| formula | space group | theory | elastic constant C33 [GPa] | elastic constant C44 [GPa] | elastic constant C66 [GPa] | measured |
|---|---|---|---|---|---|---|
| intermetallic CeRhIn5 | #123 | r2SCAN+D4 | 136 | 46.4 | 40.6 | C33 = 141.4 GPa (tetragonal HoCoGa5 type, single crystal, 300 K, resonant ultrasound spectroscopy), C44 = 43.4 GPa (tetragonal HoCoGa5 type, single crystal, 300 K, resonant ultrasound spectroscopy), C66 = 41.8 GPa (tetragonal HoCoGa5 type, single crystal, 300 K, resonant ultrasound spectroscopy) |
| chalcopyrite ZnSnAs2 | - | revPBE+D3 | 90.1 | 42.8 | 43.1 | - |